Calculated properties

Crystal, Symmetry, Case, Theory, Remark, Result, lab value
ordered Ga₀.₅Al₀.₅As, "P3m1, trigonal", -, DFT (LDA), -, elastic Debye temperature 353.8 K, -
rutile MoO2, P42/mnm, -2% uniaxial strain along [110], DFT-PBE, -, magnetic moment 0.7 μB per atom, -
MgSc2NbO6, R32, -, DFT-PBEsol, -, density 4.312 g/cm³; mean distance to the nearest neighbour 1.941 Å; lattice constant a 5.459 Å; lattice constant c 13.57 Å; mean distance from the Mg site to its 3 nearest neighbours 1.951 Å, -
BiSb₃Se₆, "R3m, rhombohedral", -, PET-OMat-S+D3(BJ) (machine-learned potential), -, shear modulus (Hill average) 19.79 GPa; Young's modulus (Hill average) 51.14 GPa; elastic constant C11 79.57 GPa; elastic constant C12 26.79 GPa; elastic constant C13 28.10 GPa; elastic constant C33 51.37 GPa, -
BC8 germanium, -, -, PET-OMat-S (machine-learned potential), -, transverse speed of sound in a polycrystal 2.463 km/s; elastic Debye temperature 291.1 K, "Ge (Fd-3m): Debye temperature 366 K; Ge (cubic, Fd-3m): transverse speed of sound 3.2 km/s"
ordered Sn₀.₅Ge₀.₅S₀.₂₅Se₁.₇₅, "Cm, monoclinic", -, vdW-DF-cx, -, formation energy -0.3 eV per atom, -
ordered Hf₀.₅Ti₀.₅PtS₄, "C2/m, monoclinic", -, DFT-PBE, -, formation energy -0.8 eV per atom, -
GaB3N2As2, Amm2, -, DFT-PBEsol, -, volume 11 Å³ per atom, -
ordered YAl₀.₅In₀.₅N₂, "R3m, rhombohedral", -, MACE-MPA-0+D3(BJ) (machine-learned potential), without LO-TO splitting, highest zone-center phonon 589 cm⁻¹, -
In3SbP2, I-4m2, -1.5% biaxial strain in the (110) plane, WC, without LO-TO splitting, highest zone-center phonon 306 cm⁻¹, "In3SbP2 (alloy, F-43m): highest zone-centre phonon 295 cm⁻¹ (film, room-temperature Raman scattering)"
Bi2Te, P-3m1, -, DFT (LDA), -, density 9.097 g/cm³; mean distance to the nearest neighbour 3.075 Å; lattice constant a 4.438 Å; lattice constant c 17.52 Å; mean distance from the Bi site to its first shell of neighbours 3.094 Å, a = 4.465 Å (powder XRD)
RuNbO₄, "Cmmm, orthorhombic", -, DFT-PBEsol, -, magnetic moment 0.0 μB per atom, -
AuAg2Sb, P-6m2, -, DFT-PBE, doubtful, mean Fermi velocity 9.803 10⁵ m/s, -
rutile hafnium oxide, -, -, SCAN, -, volume 12 Å³ per atom, HfO2 (P21/c): volume 11.53 Å³/atom (diffraction)
HfSi₇C₈, "P3m1, trigonal", -, PET-OMAD-S (machine-learned potential), without LO-TO splitting, highest zone-center phonon 897 cm⁻¹, -
D0a MoNi₃, -, -, DFT-PBEsol, -, density of states within about 0.2 eV of the Fermi level 0.779 states/eV per atom, -
PbZnSe₂, "Cm, monoclinic", -, DFT (LDA), doubtful: it includes the strain energy of another functional's geometry, formation energy -0.4 eV per atom, -
Ag3SBr, R3, -, PET-OMAD-S (machine-learned potential), -, formation energy -0.2 eV per atom, -
HfTi₂VS₈, "Pmmm, orthorhombic", +2% (100) biaxial strain, DFT (r2SCAN), -, largest spin moment on one atom 1.254 μB, -
ordered AlSe₀.₇₅S₀.₂₅, "P3m1, trigonal", -, PBE+D3(BJ), -, bulk modulus 32 GPa, -
SrPbSn₂O₆, "P4/mmm, tetragonal", -, MACE-MPA-0 (machine-learned potential), -, lowest optical phonon at the zone centre (negative if imaginary) -95.83 cm⁻¹, -
pyrochlore lutetium titanate, -, -2% (001) biaxial strain, hybrid DFT (HSE06), -, theoretical band gap 4.0 eV, -
ordered ZnS₀.₅Se₀.₅, "P3m1, trigonal", +2% (0001) biaxial strain, DFT (LDA), -, volume 21 Å³ per atom, -
Na₂NiF₅, "C2/m, monoclinic", -, DFT (r2SCAN), -, magnetic moment 0.0 μB per atom, -
CdSnTeSe, P-6m2, on the lattice of CdGeTeSe, vdW-DF-C09, -, theoretical band gap 0.0 eV, -
ordered Sn₀.₂Si₀.₈, "R3m, rhombohedral", -, GFN1-xTB (tight binding), without LO-TO splitting, highest zone-center phonon 466 cm⁻¹, -
MoN (molybdenum mononitride), "P6₃/mmc, hexagonal", +1.6% (0001) biaxial strain, PW91, -, density of states within about 0.2 eV of the Fermi level 0.394 states/eV per atom, -
anatase TiO2, I41/amd, -, GW (G0W0@PBE), -, theoretical band gap 3.6 eV, "band gap 3.2 eV (anatase, bulk)"
Tb5Pr4Fe4Hg5, P4/mmm, -, DFT-PBE, -, formation energy -0.2 eV per atom, -
GeP (germanium phosphide), -, "atomically thin sheet, -0.5% in-plane biaxial strain", DFT (r2SCAN), -, electron affinity 3.9 eV, -
SrPbHf₂O₆, "P4/mmm, tetragonal", -, WC, doubtful: it includes the strain energy of another functional's geometry, formation energy -3.0 eV per atom, -
CsCdBr₃ (cesium cadmium bromide), "Pm-3m, cubic", using the CsPbBr₃ cell parameters, MACE-MPA-0 (machine-learned potential), -, longitudinal speed of sound in a polycrystal 1.959 km/s; transverse speed of sound in a polycrystal 0.946 km/s; elastic Debye temperature 90.03 K, -